Relaxed structures from a DFT study of Pd on Ba's site in BaTiO3 (P4mm)

They can include metastable forms and reference structures, such as a clean host or a free molecule. Learned potentials proposed many of the starting structures, and made any amorphous part.

A periodic cell (Ba25O78PdTi26, charge +2), relaxed in r2SCAN:
130
Lattice="11.9159 3.972 0 0 11.9159 -4.1134 3.972 0 12.3402" pbc="T T T"
O 5.965 13.886 -4.014
Ti 5.936 9.923 -2.166
Ti 9.916 9.946 -2.155
O 1.984 7.957 -2.055
O 3.949 9.925 -2.088
Ti 1.886 10.001 -2.06
O 9.975 11.936 -2.059
O 8.063 13.899 -2.101
Ti 9.973 13.951 -2.064
O 0.02 5.933 -2.005
O 5.993 7.927 -2.004
O 7.967 9.935 -2.008
O 5.979 11.909 -2.011
O 2.008 11.927 -1.944
O 11.946 13.893 -1.843
Ba 3.972 3.97 -0.013
Ba 7.999 3.959 -0.006
Ba 3.979 7.939 -0.04
Ba 7.947 7.933 -0.029
Ba 11.915 7.944 -0.007
Ba 3.983 11.914 -0.03
Ba 7.955 11.91 -0.046
Ba 11.92 11.886 0.002
O 1.987 1.993 0.111
O 5.979 5.941 0.103
O 1.995 5.962 0.104
O 9.945 5.967 0.108
O 2.011 9.929 0.083
O 5.949 9.924 0.096
O 9.936 9.935 0.096
O 9.929 13.905 0.073
Ti 1.903 1.949 1.913
Ti 5.902 1.977 1.934
Ti 1.998 5.924 1.946
Ti 6.001 5.937 1.938
Ti 9.984 5.896 1.908
Ti 1.994 9.907 1.948
Ti 5.967 9.905 1.933
Ti 9.93 9.885 1.938
Ti 9.932 13.885 1.947
O 4.011 1.977 2.092
O 1.992 3.97 2.102
O 5.989 3.956 2.1
O 3.979 5.949 2.101
O 7.954 5.953 2.096
O 11.926 5.992 2.141
O 5.968 7.939 2.098
O 1.998 7.955 2.104
O 9.944 7.962 2.097
O 3.98 9.929 2.106
O 7.948 9.928 2.091
O 11.924 9.936 2.109
O 5.973 11.917 2.093
O 9.928 11.936 2.098
O 11.923 13.901 2.088
O 9.945 3.992 2.164
Ba 3.987 7.892 4.038
Ba 3.976 3.947 4.063
Ba 7.95 3.97 4.086
Ba 11.915 4.002 4.125
Ba 7.991 7.905 4.05
Ba 11.92 7.942 4.088
Ba 3.979 11.909 4.062
Ba 7.969 11.914 4.051
Ba 11.896 11.884 4.054
O 5.988 1.98 4.215
O 5.97 5.949 4.239
O 5.984 9.932 4.228
O 13.911 9.924 4.244
O 13.894 13.905 4.224
O 1.993 1.99 4.252
O 9.941 5.964 4.261
O 9.919 9.927 4.254
O 9.939 13.886 4.25
Ti 5.963 1.943 6.049
Ti 6.082 9.819 6.042
Ti 13.793 13.793 6.045
Ti 5.983 5.887 6.07
Ti 13.907 5.924 6.074
Ti 9.932 5.952 6.086
Ti 10.008 9.923 6.091
Ti 13.942 9.863 6.076
Ti 9.832 13.872 6.098
O 3.994 1.984 6.22
O 7.951 1.993 6.217
O 5.96 3.975 6.229
O 9.94 3.966 6.229
O 13.907 3.968 6.216
O 3.976 5.967 6.221
O 7.943 5.953 6.233
O 11.93 5.969 6.245
O 5.981 7.959 6.242
O 9.91 7.958 6.245
O 13.916 7.952 6.242
O 3.983 9.827 6.211
O 11.914 9.921 6.227
O 9.965 11.915 6.242
O 13.897 11.928 6.244
O 7.903 9.996 6.269
O 11.98 13.957 6.265
O 5.589 11.845 6.409
Pd 3.98 11.195 7.529
Ba 7.938 3.949 8.211
Ba 3.979 3.958 8.198
Ba 11.89 3.969 8.186
Ba 3.978 7.875 8.238
Ba 7.968 7.914 8.235
Ba 11.923 7.914 8.223
Ba 7.879 11.906 8.229
Ba 11.904 11.899 8.233
O 9.943 9.93 8.338
O 13.904 9.914 8.345
O 5.615 10.109 8.312
O 14.268 14.084 8.313
O 5.965 1.923 8.411
O 5.971 5.939 8.353
O 9.934 5.943 8.36
O 13.923 5.896 8.395
Ti 5.854 2.049 10.249
Ti 9.921 5.921 10.205
Ti 5.95 5.99 10.192
Ti 13.938 6.009 10.239
O 3.98 2.104 10.331
O 9.912 3.946 10.349
O 11.979 5.851 10.35
O 7.963 5.956 10.345
O 13.891 7.928 10.34
O 7.938 1.889 10.356
O 5.993 3.949 10.351
O 14.288 3.905 10.521

A periodic cell (Ba25O78PdTi26, charge -2), relaxed in r2SCAN:
130
Lattice="11.9159 3.972 0 0 11.9159 -4.1134 3.972 0 12.3402" pbc="T T T"
Ti 5.93 9.931 -2.167
Ti 9.922 9.934 -2.166
Ti 1.923 9.976 -2.224
Ti 9.968 13.947 -2.225
O 1.979 7.944 -2.029
O 5.953 7.946 -2.008
O 3.972 9.933 -2.028
O 7.937 9.932 -2.012
O 11.913 9.93 -2.013
O 2.027 11.913 -1.972
O 5.953 11.913 -2.013
O 9.929 11.915 -2.03
O 7.938 13.903 -2.031
O 11.911 13.858 -1.972
Ba 11.909 7.915 -0.051
Ba 7.948 11.926 -0.051
Ba 3.964 3.966 -0.038
Ba 7.965 3.965 -0.044
Ba 7.942 7.945 -0.038
Ba 3.952 7.952 -0.044
Ba 3.966 11.917 -0.033
Ba 11.913 11.912 -0.036
O 1.996 2 0.062
O 5.953 1.981 0.096
O 1.978 5.961 0.103
O 5.951 5.959 0.103
O 9.907 5.973 0.067
O 1.979 9.935 0.127
O 5.951 9.933 0.118
O 9.929 9.935 0.106
O 9.931 13.904 0.121
Pd 11.923 3.973 0.396
Ti 1.927 1.93 1.888
Ti 5.948 1.98 1.939
Ti 1.982 5.932 1.946
Ti 9.97 5.902 1.89
Ti 5.969 5.954 1.946
Ti 9.928 9.906 1.95
Ti 1.98 9.924 1.965
Ti 5.951 9.928 1.966
Ti 9.925 13.892 1.955
O 3.973 1.981 2.082
O 1.981 3.972 2.081
O 5.952 3.973 2.098
O 9.882 3.971 2.142
O 3.972 5.958 2.099
O 7.94 5.957 2.085
O 11.913 6.002 2.14
O 1.984 7.942 2.107
O 5.954 7.946 2.104
O 9.928 7.946 2.086
O 3.973 9.932 2.111
O 7.942 9.931 2.103
O 11.915 9.93 2.101
O 5.954 11.915 2.112
O 9.929 11.913 2.107
O 11.914 13.903 2.111
Ba 3.957 3.955 4.066
Ba 7.933 3.965 4.078
Ba 11.914 3.969 4.081
Ba 3.965 7.944 4.083
Ba 7.941 7.939 4.078
Ba 11.911 7.94 4.081
Ba 3.967 11.912 4.106
Ba 7.934 11.912 4.088
Ba 11.92 11.919 4.091
O 1.977 1.978 4.24
O 5.952 1.982 4.229
O 9.929 5.949 4.236
O 5.955 5.952 4.22
O 5.96 9.921 4.229
O 9.929 9.921 4.222
O 13.898 9.919 4.22
O 9.926 13.897 4.221
O 13.896 13.897 4.232
Ti 5.948 1.984 6.08
Ti 9.92 5.95 6.07
Ti 5.945 5.97 6.069
Ti 13.894 5.954 6.079
Ti 9.908 9.924 6.07
Ti 13.892 9.936 6.069
Ti 5.909 9.967 6.1
Ti 9.921 13.896 6.07
Ti 13.932 13.939 6.101
O 3.972 1.98 6.224
O 7.941 1.983 6.219
O 5.953 3.968 6.22
O 9.928 3.968 6.226
O 13.9 3.97 6.232
O 7.941 5.949 6.22
O 3.969 5.951 6.216
O 11.912 5.95 6.226
O 5.955 7.931 6.218
O 9.929 7.938 6.223
O 13.899 7.941 6.222
O 3.97 9.897 6.17
O 7.951 9.922 6.219
O 11.913 9.921 6.218
O 5.984 11.912 6.169
O 9.927 11.907 6.219
O 13.898 11.902 6.216
O 11.907 13.896 6.218
Ba 3.966 3.966 8.204
Ba 7.929 3.96 8.213
Ba 11.916 3.966 8.207
Ba 7.934 7.941 8.198
Ba 11.921 7.935 8.21
Ba 3.965 7.968 8.187
Ba 7.908 11.916 8.181
Ba 11.914 11.916 8.196
O 5.956 1.986 8.34
O 5.951 5.955 8.326
O 9.925 5.956 8.338
O 13.896 5.958 8.345
O 5.971 9.91 8.29
O 9.927 9.929 8.33
O 13.9 9.927 8.326
O 13.883 13.884 8.29
Ti 5.908 1.944 10.212
Ti 13.935 5.918 10.213
Ti 5.947 5.961 10.175
Ti 9.934 5.955 10.184
O 3.971 2.011 10.283
O 7.952 1.982 10.33
O 5.956 3.981 10.33
O 9.93 3.973 10.335
O 13.87 3.972 10.286
O 7.945 5.961 10.33
O 11.906 5.96 10.333
O 13.897 7.953 10.333

A periodic cell (Ba25O78PdTi26, charge -1, atomic moments summing to 1 μB), relaxed in r2SCAN with forces of up to 0.13 eV/Å left:
130
Lattice="11.9159 3.972 0 0 11.9159 -4.1134 3.972 0 12.3402" pbc="T T T"
Ti 5.911 9.929 -2.164
Ti 9.903 9.945 -2.162
Ti 1.899 9.967 -2.216
Ti 9.926 13.933 -2.191
O 1.963 7.942 -2.024
O 5.944 7.939 -2.006
O 3.961 9.93 -2.025
O 7.932 9.928 -2.009
O 11.894 9.926 -2.01
O 1.984 11.916 -1.999
O 5.942 11.912 -2.012
O 9.917 11.918 -2.019
O 7.936 13.902 -2.025
O 11.902 13.877 -1.984
Ba 3.945 3.969 -0.034
Ba 7.934 3.968 -0.031
Ba 7.918 7.944 -0.028
Ba 11.891 7.921 -0.039
Ba 3.936 7.953 -0.041
Ba 3.946 11.913 -0.037
Ba 7.928 11.922 -0.04
Ba 11.893 11.909 -0.029
O 1.971 1.989 0.076
O 5.939 1.982 0.098
O 1.963 5.961 0.104
O 5.938 5.957 0.104
O 9.9 5.967 0.095
O 1.961 9.935 0.127
O 5.934 9.931 0.113
O 9.909 9.928 0.105
O 9.912 13.904 0.117
Ti 1.901 1.936 1.893
Ti 5.917 1.977 1.941
Ti 1.963 5.938 1.946
Ti 9.931 5.91 1.916
Ti 5.941 5.955 1.946
Ti 9.906 9.911 1.949
Ti 1.957 9.924 1.958
Ti 5.931 9.93 1.96
Ti 9.905 13.896 1.954
O 3.964 1.981 2.085
O 1.965 3.977 2.085
O 5.939 3.971 2.099
O 9.882 3.976 2.131
O 3.954 5.955 2.098
O 7.927 5.956 2.094
O 11.904 5.983 2.122
O 1.965 7.947 2.11
O 5.937 7.942 2.103
O 9.914 7.946 2.099
O 3.952 9.929 2.112
O 7.924 9.926 2.1
O 11.898 9.927 2.103
O 5.936 11.914 2.11
O 9.911 11.915 2.107
O 11.895 13.902 2.112
Ba 3.941 3.955 4.067
Ba 7.917 3.967 4.08
Ba 11.888 3.968 4.068
Ba 3.951 7.936 4.075
Ba 7.921 7.936 4.077
Ba 11.893 7.939 4.082
Ba 3.941 11.912 4.092
Ba 7.917 11.912 4.078
Ba 11.889 11.907 4.084
O 1.96 1.978 4.239
O 5.935 1.98 4.223
O 5.936 5.952 4.219
O 9.913 5.952 4.234
O 5.944 9.919 4.219
O 9.909 9.922 4.224
O 13.882 9.921 4.225
O 9.911 13.9 4.229
O 13.875 13.903 4.241
Ti 5.928 1.982 6.07
Ti 9.901 5.949 6.068
Ti 13.873 5.945 6.069
Ti 5.93 5.965 6.066
Ti 9.89 9.922 6.07
Ti 13.876 9.909 6.067
Ti 5.895 9.953 6.081
Ti 9.886 13.894 6.072
Ti 13.871 13.864 6.084
O 3.95 1.981 6.221
O 7.922 1.985 6.217
O 5.933 3.964 6.218
O 9.912 3.968 6.229
O 13.876 3.972 6.231
O 7.925 5.948 6.218
O 3.95 5.956 6.217
O 11.896 5.954 6.228
O 5.946 7.925 6.219
O 9.912 7.937 6.222
O 13.883 7.942 6.225
O 3.968 9.891 6.176
O 7.941 9.921 6.218
O 11.905 9.924 6.219
O 5.961 11.909 6.165
O 9.918 11.914 6.219
O 13.881 11.914 6.223
O 11.915 13.91 6.224
Ba 3.954 3.971 8.194
Ba 7.909 3.964 8.201
Ba 11.887 3.967 8.201
Ba 7.915 7.937 8.195
Ba 11.893 7.942 8.201
Ba 3.949 7.959 8.191
Ba 7.888 11.91 8.183
Ba 11.884 11.906 8.202
O 5.936 1.986 8.338
O 5.934 5.954 8.334
O 9.91 5.954 8.345
O 5.938 9.92 8.306
O 9.911 9.924 8.334
O 13.882 9.926 8.336
O 13.889 13.897 8.321
O 13.878 5.949 8.359
Ti 5.894 1.954 10.2
Ti 5.925 5.96 10.179
Ti 9.895 5.952 10.185
Ti 13.874 5.98 10.202
O 3.964 2.001 10.309
O 7.941 1.984 10.331
O 5.942 3.977 10.333
O 9.915 3.972 10.335
O 11.909 5.943 10.335
O 7.929 5.959 10.331
O 13.884 7.938 10.334
O 13.932 3.968 10.367
Pd 15.507 3.948 11.87

A periodic cell (Ba25O78PdTi26, charge +1, atomic moments summing to 0.9 μB), relaxed in r2SCAN with forces of up to 0.10 eV/Å left:
130
Lattice="11.9159 3.972 0 0 11.9159 -4.1134 3.972 0 12.3402" pbc="T T T"
Ti 1.911 10.002 -2.205
Ti 9.959 13.969 -2.213
Ti 5.916 9.925 -2.144
Ti 9.905 10.003 -2.147
O 1.984 7.922 -1.999
O 5.975 7.921 -1.989
O 3.993 9.918 -1.997
O 7.965 9.916 -1.998
O 11.928 9.912 -1.991
O 2.013 11.911 -1.988
O 5.966 11.904 -2
O 9.941 11.898 -2.002
O 7.952 13.898 -2.004
O 11.917 13.869 -1.987
Ba 3.988 3.982 0.014
Ba 7.956 3.97 0.003
Ba 3.962 7.946 -0.021
Ba 11.913 7.939 0.009
Ba 7.933 7.955 -0.001
Ba 3.968 11.908 -0.044
Ba 7.955 11.924 -0.032
Ba 11.906 11.913 -0.01
O 2.032 2.02 0.111
O 5.96 1.979 0.11
O 1.987 5.957 0.115
O 5.964 5.958 0.12
O 9.889 5.994 0.112
O 1.972 9.926 0.119
O 5.965 9.927 0.114
O 9.928 9.932 0.12
O 9.937 13.906 0.142
Ti 1.936 1.938 1.905
Ti 9.983 5.907 1.904
Ti 1.97 9.893 1.939
Ti 5.967 9.904 1.946
Ti 5.952 1.975 1.955
Ti 1.994 5.921 1.955
Ti 5.988 5.943 1.962
Ti 9.932 9.902 1.959
Ti 9.932 13.885 1.964
O 3.986 1.977 2.11
O 1.983 3.982 2.111
O 5.961 3.971 2.108
O 9.906 3.972 2.122
O 3.968 5.962 2.116
O 7.936 5.954 2.115
O 11.918 5.983 2.125
O 5.961 7.949 2.12
O 1.985 7.956 2.121
O 9.933 7.957 2.113
O 3.977 9.927 2.096
O 7.936 9.932 2.122
O 11.913 9.94 2.117
O 5.966 11.923 2.102
O 9.919 11.927 2.125
O 11.921 13.904 2.131
Ba 3.97 11.909 3.908
Ba 3.966 3.944 4.064
Ba 7.955 3.959 4.081
Ba 11.908 3.965 4.07
Ba 3.975 7.918 4.068
Ba 7.973 7.914 4.07
Ba 11.909 7.933 4.081
Ba 7.946 11.905 4.084
Ba 11.908 11.892 4.073
O 1.973 1.982 4.238
O 5.966 1.985 4.229
O 5.957 5.945 4.244
O 9.926 9.93 4.25
O 13.903 9.919 4.25
O 9.938 5.948 4.256
O 5.932 9.937 4.272
O 9.93 13.897 4.26
O 13.93 13.91 4.288
Ti 5.967 1.967 6.056
Ti 5.963 5.892 6.077
Ti 9.932 5.937 6.081
Ti 13.885 5.93 6.056
Ti 6.028 9.805 6.105
Ti 9.972 9.918 6.086
Ti 13.922 9.862 6.082
Ti 13.845 13.775 6.117
Ti 9.93 13.892 6.093
O 3.974 1.997 6.213
O 7.934 1.998 6.241
O 5.956 3.975 6.236
O 9.938 3.981 6.247
O 13.892 3.98 6.218
O 3.969 5.954 6.235
O 7.937 5.96 6.234
O 11.922 5.97 6.243
O 5.949 7.942 6.228
O 9.916 7.959 6.238
O 13.9 7.95 6.239
O 11.911 9.934 6.233
O 7.913 9.961 6.232
O 9.937 11.922 6.243
O 13.91 11.914 6.232
O 11.938 13.923 6.234
O 5.842 11.904 6.349
O 3.971 9.93 6.389
Pd 3.975 11.907 6.894
Ba 3.968 3.975 8.209
Ba 7.955 3.979 8.2
Ba 11.918 3.97 8.204
Ba 7.957 7.927 8.228
Ba 11.899 7.945 8.212
Ba 3.968 7.952 8.229
Ba 7.927 11.91 8.232
Ba 11.892 11.9 8.238
O 5.999 9.886 8.343
O 9.925 9.92 8.349
O 13.902 9.926 8.348
O 13.857 13.859 8.333
O 5.932 1.967 8.399
O 9.936 5.947 8.369
O 13.933 5.936 8.397
O 5.957 5.953 8.356
Ti 6.014 2.104 10.234
Ti 5.921 6.033 10.2
Ti 9.881 5.951 10.21
Ti 13.833 6.071 10.233
O 7.926 1.948 10.349
O 5.956 3.953 10.349
O 7.956 5.941 10.348
O 13.916 7.927 10.347
O 9.924 3.951 10.36
O 11.948 5.912 10.352
O 3.98 1.968 10.512
O 14.023 3.963 10.47

A periodic cell (Ba25O78PdTi26, charge -2), relaxed in r2SCAN with forces of up to 0.12 eV/Å left:
130
Lattice="11.9159 3.972 0 0 11.9159 -4.1134 3.972 0 12.3402" pbc="T T T"
Ti 5.917 9.938 -2.166
Ti 9.908 9.946 -2.162
Ti 1.904 9.994 -2.225
Ti 9.943 13.955 -2.223
O 1.965 7.95 -2.028
O 5.944 7.953 -2.005
O 3.972 9.94 -2.027
O 7.934 9.937 -2.009
O 11.898 9.937 -2.01
O 2.02 11.922 -1.979
O 5.947 11.924 -2.011
O 9.918 11.924 -2.025
O 7.932 13.914 -2.026
O 11.899 13.879 -1.992
Ba 3.954 3.981 -0.035
Ba 7.95 3.979 -0.042
Ba 11.894 7.928 -0.045
Ba 3.94 7.964 -0.045
Ba 7.927 7.955 -0.033
Ba 3.956 11.921 -0.031
Ba 7.939 11.931 -0.043
Ba 11.895 11.921 -0.031
O 1.995 2.013 0.061
O 5.944 1.992 0.099
O 1.965 5.971 0.104
O 5.94 5.97 0.105
O 9.892 5.982 0.077
O 1.962 9.945 0.124
O 5.941 9.94 0.117
O 9.915 9.94 0.109
O 9.917 13.915 0.127
Ti 1.909 1.944 1.89
Ti 5.93 1.99 1.942
Ti 1.967 5.946 1.949
Ti 9.947 5.914 1.891
Ti 5.95 5.964 1.948
Ti 1.964 9.935 1.963
Ti 5.939 9.937 1.968
Ti 9.914 9.918 1.954
Ti 9.91 13.903 1.962
O 3.965 1.992 2.085
O 1.964 3.98 2.083
O 5.942 3.983 2.101
O 9.879 3.983 2.126
O 3.954 5.964 2.099
O 7.925 5.965 2.089
O 11.897 5.998 2.121
O 1.969 7.953 2.106
O 5.942 7.952 2.106
O 9.915 7.957 2.093
O 3.958 9.937 2.11
O 7.93 9.936 2.106
O 11.902 9.936 2.105
O 5.943 11.921 2.113
O 9.917 11.925 2.112
O 11.901 13.912 2.114
Ba 3.944 3.967 4.069
Ba 7.921 3.977 4.08
Ba 11.891 3.978 4.074
Ba 7.926 7.946 4.081
Ba 11.897 7.947 4.086
Ba 3.951 7.952 4.083
Ba 3.953 11.923 4.098
Ba 7.919 11.92 4.085
Ba 11.907 11.925 4.094
O 1.962 1.984 4.236
O 5.942 1.989 4.227
O 5.942 5.96 4.219
O 9.915 5.957 4.239
O 5.943 9.928 4.224
O 9.916 9.928 4.222
O 13.886 9.926 4.217
O 9.914 13.907 4.225
O 13.883 13.903 4.231
Ti 5.935 1.992 6.08
Ti 5.932 5.976 6.069
Ti 9.906 5.956 6.072
Ti 13.879 5.962 6.075
Ti 9.894 9.928 6.071
Ti 13.878 9.946 6.067
Ti 5.89 9.974 6.104
Ti 9.904 13.904 6.072
Ti 13.906 13.956 6.098
O 3.956 1.986 6.22
O 7.927 1.991 6.221
O 5.941 3.969 6.219
O 9.911 3.976 6.23
O 13.886 3.978 6.231
O 3.96 5.956 6.214
O 7.928 5.958 6.221
O 11.9 5.957 6.226
O 5.943 7.933 6.216
O 9.918 7.941 6.223
O 13.887 7.94 6.222
O 3.958 9.908 6.172
O 7.95 9.927 6.215
O 11.907 9.924 6.218
O 5.985 11.922 6.158
O 9.918 11.914 6.216
O 13.887 11.897 6.217
O 11.899 13.903 6.22
Ba 3.957 3.975 8.198
Ba 7.91 3.968 8.211
Ba 11.899 3.977 8.202
Ba 7.924 7.946 8.198
Ba 11.906 7.942 8.204
Ba 3.948 7.972 8.184
Pd 4.234 11.896 8.234
Ba 7.91 11.924 8.183
Ba 11.896 11.917 8.193
O 5.94 1.995 8.336
O 5.938 5.965 8.328
O 9.913 5.963 8.343
O 5.971 9.913 8.285
O 9.918 9.933 8.33
O 13.887 9.931 8.332
O 13.866 13.89 8.3
O 13.882 5.964 8.351
Ti 5.894 1.957 10.215
Ti 13.909 5.94 10.213
Ti 5.93 5.975 10.178
Ti 9.916 5.963 10.185
O 3.955 2.012 10.289
O 7.948 1.996 10.329
O 5.941 3.991 10.331
O 9.918 3.982 10.335
O 13.857 3.97 10.289
O 7.931 5.969 10.331
O 11.894 5.966 10.336
O 13.887 7.951 10.335

A periodic cell (Ba11O36PdTi12, charge -2), relaxed in r2SCAN with forces of up to 0.22 eV/Å left:
60
Lattice="-3.972 -7.944 -4.1134 3.972 -7.944 4.1134 -7.944 3.972 4.1134" pbc="T T T"
Ti -5.95 -5.97 -2.194
O -1.979 -11.857 -2.011
O -3.967 -9.937 -1.972
O -5.967 -7.919 -1.971
O -1.94 -7.909 -1.961
O -7.902 -5.937 -1.999
O -3.958 -5.899 -1.968
O -1.977 -3.941 -2.007
Ba -3.975 -11.883 -0.009
Ba -0.019 -11.904 -0.02
Ba -7.935 -7.934 -0.016
Ba -3.98 -7.928 -0.015
Ba -7.945 -3.955 -0.026
Ba -3.971 -3.954 0.005
Ba -0.019 -3.947 -0.02
O -1.997 -13.846 0.091
O -5.945 -9.885 0.142
O -1.979 -9.897 0.131
O -9.905 -5.945 0.084
O -5.944 -5.937 0.137
O -1.983 -5.937 0.137
O -5.943 -1.962 0.121
O -1.993 -1.981 0.099
Ti -9.986 -5.915 1.922
Ti -10 -2.022 1.92
Ti -1.95 -1.908 1.927
O -5.891 -11.883 2.048
Ti -6.012 -9.958 2.017
Ti -2.012 -9.909 1.978
Ti -5.979 -5.96 1.985
Ti -1.992 -5.918 1.988
Ti -5.965 -1.969 1.98
O -1.966 -11.889 2.118
O -7.94 -9.872 2.061
O -3.94 -9.892 2.132
O 0.023 -9.908 2.125
O -5.949 -7.897 2.141
O -1.963 -7.919 2.131
O 1.965 -7.902 2.066
O -7.931 -5.918 2.103
O -3.956 -5.938 2.13
O 0.012 -5.924 2.122
O -1.971 -3.95 2.122
O -5.947 -3.935 2.132
O -7.923 -1.96 2.103
O -3.952 -1.956 2.11
O -5.947 0.029 2.131
Ba -3.964 -7.918 4.106
Ba 0.022 -7.913 4.106
Ba -7.951 -3.945 4.104
Ba -3.965 -3.94 4.088
O -5.939 -9.897 4.196
O -5.963 -5.927 4.236
O -1.972 -5.936 4.236
O -5.962 -1.953 4.235
Ti -5.955 -5.927 6.113
Ti -2.027 -5.916 6.127
Ti -5.945 -2.006 6.119
O -3.957 -5.954 6.177
Pd -3.752 -3.984 7.932

A periodic cell (Ba11O36PdTi12, charge -1, atomic moments summing to 1 μB), relaxed in r2SCAN with forces of up to 0.19 eV/Å left:
60
Lattice="-3.972 -7.944 -4.1134 3.972 -7.944 4.1134 -7.944 3.972 4.1134" pbc="T T T"
Ti -5.934 -6.01 -2.189
O -2.015 -11.917 -1.985
O -3.995 -9.942 -1.956
O -6.002 -7.928 -1.965
O -7.985 -5.952 -1.997
O -4.005 -5.933 -1.964
O -2.013 -4.002 -1.983
O -1.982 -7.946 -1.948
Ba -0.032 -11.913 -0.01
Ba -4.004 -7.93 -0.014
Ba -0.023 -7.93 0.002
Ba -7.989 -3.973 -0.012
Ba -4.004 -3.967 -0.006
Ba -0.035 -3.944 -0.009
O -2.025 -13.893 0.114
O -2.018 -9.918 0.141
O -9.956 -5.956 0.118
O -2.012 -5.955 0.138
O -5.984 -1.98 0.139
O -2.017 -1.981 0.107
O -5.981 -9.913 0.164
O -5.981 -5.952 0.154
Ti -10.036 -5.875 1.941
Ti -10.007 -1.974 1.946
Ti -2.002 -1.951 1.926
Ti -5.977 -9.893 2.007
Ti -1.995 -9.944 1.981
Ti -2.017 -5.953 1.979
Ti -6.019 -5.943 1.996
Ti -6.009 -1.993 1.988
O -2.022 -11.908 2.123
O -7.987 -9.915 2.119
O -4.015 -9.927 2.136
O -0.039 -9.938 2.13
O 1.924 -7.956 2.085
O -5.985 -7.943 2.144
O -2.011 -7.935 2.137
O -7.952 -5.948 2.12
O -3.985 -5.947 2.137
O -0.029 -5.947 2.131
O -5.971 -3.959 2.138
O -2.008 -3.949 2.124
O -7.95 -1.987 2.119
O -3.981 -1.968 2.115
O -5.983 0.016 2.129
O -6.019 -11.908 2.161
Ba -4.004 -7.927 4.115
Ba 0 -7.94 4.09
Ba -0.027 -3.96 4.105
Ba -3.996 -3.946 4.114
Ba -4.005 0.01 4.114
O -5.977 -9.914 4.237
O -5.987 -5.957 4.245
O -5.984 -1.966 4.24
O -2.006 -5.946 4.253
Ti -1.992 -5.982 6.104
Ti -5.958 -5.892 6.107
Ti -5.971 -1.948 6.106
O -4.012 -5.969 6.216
Pd -3.708 -3.963 7.726

A periodic cell (Ba11O36PdTi12, charge -1, atomic moments summing to 1 μB), relaxed in r2SCAN with forces of up to 0.14 eV/Å left:
60
Lattice="-3.972 -7.944 -4.1134 3.972 -7.944 4.1134 -7.944 3.972 4.1134" pbc="T T T"
Ti -5.983 -5.921 -2.14
O -3.935 -9.935 -1.978
O -5.914 -7.908 -1.979
O -1.95 -7.91 -1.994
O -7.864 -5.923 -2.007
O -3.936 -5.885 -1.975
O -1.972 -3.935 -2.035
Ba -3.986 -7.921 -0.026
Ba -0.027 -7.913 -0.023
Ba -7.989 -3.937 -0.04
Ba -3.981 -3.936 -0.013
O -1.965 -13.82 0.091
O -5.942 -9.9 0.108
O -1.975 -9.895 0.126
O -9.916 -5.941 0.057
O -5.943 -5.921 0.096
O -1.979 -5.927 0.137
O -5.947 -1.963 0.111
O -1.97 -2.001 0.104
Ti -10.023 -5.881 1.886
Ti -10.031 -2.006 1.889
O -7.918 -9.858 2.043
Ti -6.051 -9.919 1.985
Ti -2.039 -9.907 1.968
Ti -6.016 -5.922 1.952
Ti -2.032 -5.939 1.973
Ti -2.012 -1.975 1.981
Ti -6.031 -1.934 1.967
O -5.919 -11.887 2.066
O -1.95 -11.876 2.117
O -3.93 -9.901 2.11
O 0.042 -9.882 2.115
O -9.914 -7.907 2.072
O -5.936 -7.907 2.101
O -1.967 -7.907 2.121
O -7.916 -5.918 2.075
O -3.943 -5.921 2.109
O 0.039 -5.935 2.11
O -5.939 -3.946 2.11
O -1.957 -3.94 2.123
O -7.919 -1.965 2.083
O -3.905 -1.958 2.102
O -5.938 0.007 2.12
Ba -7.972 -7.915 4.06
Ba -3.978 -7.906 4.081
Ba -0.051 -7.901 4.117
Pd 3.081 -7.91 4.126
Ba -4.001 -3.935 4.096
Ba -0.011 -3.948 4.096
Ba -7.976 0.039 4.069
Ba -3.991 0.032 4.076
O -5.95 -9.879 4.182
O -5.966 -5.926 4.213
O -1.976 -5.92 4.239
O -5.964 -1.959 4.204
Ti -6.003 -5.951 6.071
Ti -2.094 -5.859 6.118
Ti -5.993 -1.937 6.068
O -3.946 -5.958 6.168
O -5.909 -3.935 6.186

A periodic cell (Ba11O36PdTi12, charge +1, atomic moments summing to 0.9 μB), relaxed in r2SCAN:
60
Lattice="-3.972 -7.944 -4.1134 3.972 -7.944 4.1134 -7.944 3.972 4.1134" pbc="T T T"
Ti -5.883 -6.027 -2.184
Ti -2.119 -9.834 -2.092
O -2.018 -11.887 -2.046
O -8 -5.878 -1.98
O -3.969 -5.927 -1.981
O -2.016 -3.97 -1.997
O -5.99 -7.881 -1.928
O -1.955 -7.913 -1.945
O -3.945 -9.898 -1.818
Ba -0.043 -11.909 -0.033
Ba -4.003 -7.918 0.022
Ba -8.025 -3.975 -0.034
Ba -3.975 -3.974 -0.001
O -1.999 -13.857 0.122
O -5.983 -9.944 0.135
O -1.96 -9.91 0.119
O -1.983 -5.956 0.134
O -5.955 -5.922 0.124
O -5.955 -1.977 0.097
O -1.631 -1.798 0.114
Ti -6.034 -5.932 1.95
Ti -10.023 -2.029 1.905
Ti -6.018 -2.01 1.931
Ti -2.06 -9.978 1.981
Ti -6.083 -9.877 2.007
Ti -2.023 -6.01 1.97
O -7.968 -5.944 2.029
O -3.865 -1.985 2.018
Ti -1.957 -1.98 2.032
O -1.944 -11.864 2.122
O -3.977 -9.989 2.098
O 0.084 -9.859 2.146
O -7.931 -9.775 2.081
O -5.94 -7.928 2.112
O -1.99 -7.925 2.127
O 0.087 -6.041 2.101
O -3.938 -5.926 2.118
O -5.951 -3.951 2.101
O -1.91 -3.909 2.072
O -7.908 -1.968 2.08
O -5.891 0.001 2.114
Ba -3.987 -7.963 4.054
Ba 0.099 -7.965 4.08
Ba -7.964 -3.955 4.088
Ba -3.976 -3.97 4.064
Ba 0.007 -3.978 4.095
Ba -7.952 -0.055 4.094
Ba -3.996 0.019 4.091
O -5.963 -9.898 4.21
O -6.005 -5.933 4.194
O -1.931 -5.936 4.195
O -5.921 -2.025 4.245
O -6.287 2.165 4.215
Ti -6.011 -6.041 6.023
Ti -1.924 -6.044 6.018
O -3.957 -6.14 6.067
Ti -5.948 -1.926 6.1
O -5.594 -4.004 6.388
O -2.326 -4.003 6.379
Pd -3.97 -4.645 7.557
